Computed values

Crystal & Space group & Case & Method & Remark & Volume [Å³/atom] & experiment \\
\hline
monoclinic ordered Zn4Al0.5Ga0.5 & C2/m, No. 12 & biaxially strained by -1% in the (001) plane & r²SCAN+D4 & - & 14.5 & - \\
tetragonal copper(II) bromide & I-42d, No. 122 & - & PET-OMAD-S (machine-learned potential) & - & 25.4 & CuBr2 (C2/m): volume = 25.58 Å³/atom (293 K, diffraction) \\
orthorhombic Ni3AgCuIn3 & Pmm2, No. 25 & - & PBEsol & - & 15.4 & - \\
tetragonal Ag3Ni2F7 & I4/mmm, No. 139 & at a pressure of 16 GPa & MACE-MPA-0 (machine-learned potential) & - & 12.0 & - \\
triclinic C20H10N2 & P-1, No. 2 & at a pressure of 6 GPa & r²SCAN+D4 & doubtful: the cell isn't fully relaxed & 8.0 & C20H10N2 (P-1) at ambient pressure: volume = 10.24 Å³/atom (100 K, diffraction) \\
tetragonal Hf4Fe3Zn & P4/mmm, No. 123 & - & vdW-DF-cx & - & 15.6 & - \\
cubic FrKLaAgCl6 & F-43m, No. 216 & - & HSE06 & - & 33.5 & - \\
tetragonal MgPt5Al2 & I4/mmm, No. 139 & - & r2SCAN & - & 14.8 & - \\